| compound | space group | system | experiment | theory | remark | result |
|---|---|---|---|---|---|---|
| LiBa2SbO | P4/mmm | - | - | DFT (PBEsol) | - | enthalpy of formation -1.58 eV per atom |
| Ti2ZnSn | I4/mmm, tetragonal | - | - | HSE06 hybrid DFT | - | calculated band-gap energy 0.00 eV |
| ScCo2ZnGe2 | P-3m1, trigonal | - | - | PBEsol+DMFT | - | largest local d moment surviving at long times in the paramagnet 0.157 μB; maximum short-time (τ = 0) d-shell moment 1.366 μB; quasiparticle mass enhancement factor m*/m_b 1.291 |
| MgCdHgTe3 | Imm2, orthorhombic | - | - | DFT (PBEsol) | doubtful | static dielectric constant κ 13.4 |
| Cu6SiO8 | F-43m, cubic | - | - | DFT (PBEsol) | - | cell volume per atom 14.7 Å3/atom |
| Sr5Sb2OTe | P4/mmm, tetragonal | - | - | SevenNet-0 (machine-learned potential) | without LO-TO splitting | highest-frequency Γ mode without LO–TO splitting 281 cm-1 |
| ordered AlP0.5Sb0.5 | Pmc21, orthorhombic | - | - | r2SCAN meta-GGA | - | lowest optical phonon frequency at Γ (imaginary shown as negative) 58.67 cm-1; average κ_L at 300 K 32.11 W/(m K); orientation-averaged phonon thermal conductivity at 300 K for isotopically pure material 32.64 W/(m K) |
| CoCuW2P4 | P-3m1, trigonal | - | - | r2SCAN+rVV10 | - | calculated band-gap energy 0.00 eV |
| ordered In0.5Al0.5Sb | P3m1, trigonal | - | In0.5Al0.5Sb (alloy, F-43m): hole mobility 80 cm²/(V s) (298 K); In0.5Al0.5Sb (alloy, F-43m): hole mobility 80 cm²/(V s) (298 K, p-type) | PBEsol on HSE06 bands with spin–orbit coupling | - | μ_h,ab (300 K) 1647 cm²/(V s); hole drift mobility μ_p (∥ c, T = 300 K) 394.4 cm²/(V s); average hole mobility in the strained plane at 300 K 1020 cm²/(V s); mobility of holes along the normal to the strained plane at T = 300 K 1647 cm²/(V s) |
| ordered Sn0.125Si0.875 | R3m, rhombohedral | - | - | DFT (PBEsol) | - | cell volume per atom 21.6 Å3/atom |
| GeSiC2 | P-4m2 | +1% biaxial strain in the (001) plane | - | mBEEF | - | calculated band-gap energy 2.03 eV |
| MgZn3Se4 | Pm | - | - | r2SCAN+D3(BJ)-ATM | - | static dielectric constant κ 8.6 |
| ZrP2O6F2 | P-3m1, trigonal | +3% biaxial strain in the (0001) plane, other dimensions held | - | r2SCAN+D3(BJ) | - | strain energy E_s 16.69 meV/atom; average in-plane stress (tensile positive) 6.246 GPa |
| ZnGa4P4S | R3m | +1% biaxial strain in the (11-20) plane | - | HSE06 hybrid DFT | - | calculated band-gap energy 2.22 eV |
| SrCa2Zn | P4/mmm | - | - | DFT (PBEsol) | - | cell volume per atom 34.2 Å3/atom |
| InMnP | P4/nmm | - | - | HSE06 hybrid DFT | without LO-TO splitting | highest-frequency Γ mode without LO–TO splitting 361 cm-1 |
| Nb2TaMo | Fm-3m, cubic | - | - | DFT-LDA | - | density of states within about 0.2 eV of the Fermi energy 1.102 states/eV per atom; Fermi-surface average of v_F 5.823 10⁵ m/s |
| YCoAl2 | Cmcm, orthorhombic | +0.5% uniaxial strain along [100] | - | PET-OMat-S (machine-learned potential) | - | lowest optical phonon frequency at Γ (imaginary shown as negative) 113.7 cm-1 |
| HfTi2Au | P4/mmm, tetragonal | - | - | WC+SOC | - | density of states within about 0.2 eV of the Fermi energy 0.975 states/eV per atom; Fermi-surface average of v_F 2.071 10⁵ m/s |
| K2AuI | Fm-3m, cubic | - | - | SevenNet-l3i5 (machine-learned potential) | - | enthalpy of formation -0.87 eV per atom |
| Y2Ru3Ni | R-3m | on the lattice of Sc2Ru3Ni | - | HSE06 hybrid DFT | - | calculated band-gap energy 0.00 eV |
| ordered GaMo0.5W0.5O4F | P-4m2, tetragonal | - | - | HSE06 hybrid DFT | - | calculated band-gap energy 4.84 eV |
| rock-salt GaTe | Fm-3m | +1.5% biaxial strain in the (001) plane | - | r2SCAN meta-GGA | - | lowest optical phonon frequency at Γ (imaginary shown as negative) 43.72 cm-1 |
| PtF3 | R-3c | - | - | DFT (PBEsol) | - | density of states within about 0.4 eV of the Fermi energy 0.550 states/eV per atom |
| SnTiGe2Te2 | P4mm, tetragonal | - | - | HSE06 hybrid DFT | - | incompressibility 71 GPa |
| MgBeSe2 | Cm | - | - | DFT (PBEsol) | doubtful | conduction-band effective mass 0.43 mₑ |
| antiperovskite Sr3NSb | - | -1% biaxial strain in the (001) plane | unstrained Sr3NSb (Pm-3m): band gap 1.15 eV (powder, diffuse reflectance) | MS2 | - | calculated minimum direct band gap 0.375 eV |
| Na3AgCl3Br | Pm-3m | - | - | r2SCAN-L | - | conduction-band effective mass 0.36 mₑ |
| CrCu2Pd | P4/mmm, tetragonal | on the lattice of CrPt2Pd | - | HSE06 hybrid DFT | - | magnetization M 1.16 μB per atom |
| CdYSn2 | P4/mmm, tetragonal | - | - | PET-MAD-S 1.6 (machine-learned potential) | - | cell volume per atom 24.7 Å3/atom |
| WO2F2 | Cmcm, orthorhombic | - | - | r2SCAN+rVV10 | without LO-TO splitting | highest-frequency Γ mode without LO–TO splitting 834 cm-1 |
| Ir2PtNi | Pmmm, orthorhombic | - | - | SG4 | without LO-TO splitting | highest-frequency Γ mode without LO–TO splitting 227 cm-1 |